Calculated properties

compound  space group  case  functional  remark  computed E_g [eV]  observed
tetragonal tungsten(VI) oxide  P4/nmm  (001)-plane biaxial strain: -0.75%  TPSS  -  0.71  unstrained WO3 (P21/c): band gap = 2.8 eV (approximate)
CrLiS₂  C2/m  uniaxial strain ∥ [001]: +1%, transverse dimensions constant  DFT (PBEsol)  -  0.81  -
wurtzite aluminum phosphide  P6₃mc  -  GW (G0W0@PBE)  -  2.76  AlP (zincblende, F-43m): band gap = 2.42 eV (300 K, indirect)
Zr₂PbBaO₆  Amm2  -  PBE0@PBE  -  5.86  -
manganese tungstate  P2/c  ferromagnetic order  TPSS  -  0.76  -
CsCl-type LaAg  -  (001)-plane biaxial strain: +2%  DFT (PBE)  -  0.00  unstrained LaAg (Pm-3m): band gap = 0 eV (a metal, no gap)
W₃Ge₂Si₄  Fmm2  uniaxial strain ∥ [010]: +2.4%, transverse dimensions constant  DFT (PBEsol)  -  0.00  -
Sn₂HfS₅Se  -  two-dimensional (2D) nanosheet, under an in-plane biaxial strain of +1.5%  HSE06@PBE  -  1.57  -
wurtzite gallium phosphide  -  -  PBE0@PBE  -  2.70  GaP (wurtzite, P63mc): band gap = 2.13 eV (nanostructure, 4 K)
Ta₃SbN₄O₄  Cm  -  DFT (PBEsol)  -  2.21  -
delafossite RhCuO₂  -  -  DFT (PBEsol)  -  0.65  optical gap = 1.9 eV (roughly, at an unstated temperature, by diffuse reflectance, on a powder)
K₂ClI  Amm2  same cell size and shape as Tl₂ClI  rev-vdW-DF2  -  3.98  -
Pt₂CuO₃  I4/mmm  -  DFT-LDA  -  0.00  -
geikielite (magnesium titanate)  R-3  -  PBE+rVV10L  -  3.60  band gap = 3.7 eV (geikielite)
Ga5Al3N8  Cm  Cm order with 50% unlike pairs  HSE06@PBE  -  3.99  -
Ga₂Sc₃N₅  I4/mmm  (100)-plane biaxial strain: +3%  DFT (PBEsol)  doubtful: the gap is so narrow that the bands may be crossed or inverted  0.05  -
In2AlAsBi2  P3m1  at 2 GPa  PBE+D3(BJ)  -  0.00  -
SnSi₆C₇  R3m  (0001)-plane biaxial strain: +1%  DFT (PBEsol)  -  0.67  -
wurtzite copper iodide  -  -  DFT-LDA  -  1.66  CuI (F-43m): band gap = 3.0 eV
rhombohedral potassium niobate  -  -  HSE06@PBE  -  4.28  -
Ba2ZrTiO6  Pmm2  at 9 GPa  r2SCAN+D3(BJ)-ATM  -  2.78  Ba2ZrTiO6 (alloy, Pm-3m) at ambient pressure: band gap = 3.3 eV (diffuse reflectance)
Ga₂B₃N₃P₂  Cm  at a pressure of 10 GPa  DFT (PBE)  -  0.96  -
MgSnCd₂O₄  Pmm2  -  PBE+U  -  0.90  -
calcium lanthanum sulfide  I-42d  -  HSE06 hybrid DFT  -  3.08  CaLa2S4 (Th3P4 type, I-43d): band gap = 2.7 eV (powder)